compound	symmetry	case	experimental value	functional	remark	work function [eV]
Zr2Rh	I4/mcm	(101) surface, 4.2 Å film	-	PBEsol	-	3.7
HfSeTe	-	I substitutional on Te in a sheet, x_I = 25%	-	SCAN	doubtful	4.4
NiTiSi4(11-20) surface	R-3m	5.5 Å thick film	-	PBEsol	-	4.7
FeB-type TiSi(100) surface	Pnma	12.9 Å thick film	-	rVV10	-	3.2
MoTe2	-	As substitutional on Te in a sheet, x_As = 12.5%	-	PBEsol	doubtful	4.8
NbS2	-	ultrathin sheet	-	PBEsol	-	6.1
graphite (C)	P63/mmc	sheet, 1 layer	C (graphene, P63/mmc): work function = 4.5 eV (monolayer, UPS)	LDA	-	4.5
orthorhombic PtSi	Pnma	(010) surface, 3.6 Å film	PtSi (Pnma): work function = 5.4 eV (approximate mid-value of reported values)	RPBE	-	4.9
MnP-type NiSi(001) surface	-	5.6 Å thick film	NiSi (Pnma): work function = 4.7 eV	PBE	-	4.3
Sn2ZrS6	-	P substitutional on S (next to 1 Sn and 2 Zr) in a sheet, x_P = 16.7%	-	PBEsol	doubtful	6.0
SnAuY	-	film with its surfaces parallel to the (10-10) planes, t ≈ 8 Å, outermost Sn atoms replaced with Ge	-	PBE	-	4.4
γ-Nb4N3	I4/mmm	(100) surface, 6.5 Å film	-	PBEsol	-	3.4
NiCoGeSi(100) surface	P21	9.2 Å thick film	-	r2SCAN	-	4.8
Fe4SeTe3	Amm2	ultrathin sheet, 1L	-	PBE+D3(BJ)	doubtful	4.2
Mn2NiAg	P4/mmm	(110) surface, 6.1 Å film	-	PBE	-	4.3
NiFeMn(11-20) surface	P3m1	3.6 Å thick film	-	PBEsol	doubtful	4.5
Cu2Ni(100) surface	Immm	3.7 Å thick film	-	PBEsol	-	4.6
Ge4H	-	sheet, with F for the outermost H	-	PBEsol	-	7.1
MoWN2(100) surface	Imm2	5.7 Å thick film	-	PBE	-	4.5
Bi2Sb2SeTe5	-	neutral Te-on-Bi antisite (next to 1 Se and 5 Te) in a sheet, 20-atom cell	-	HSE06	-	4.8
Pt2GeSi	-	film with its surfaces parallel to the (001) planes, ~7 Å thick, indexed on the ordered crystal's axes, outermost Ge replaced by V	-	r2SCAN+rVV10	-	4.7
IrTiSi2(001) surface	P21/m	18.1 Å thick film	-	PBEsol	-	4.9
PtPdGeSi(100) surface	Pmn21	5.4 Å thick film	-	PBEsol	-	4.7
PtCo3(111) surface	Pm-3m	4.2 Å thick film	-	PBEsol	-	5.2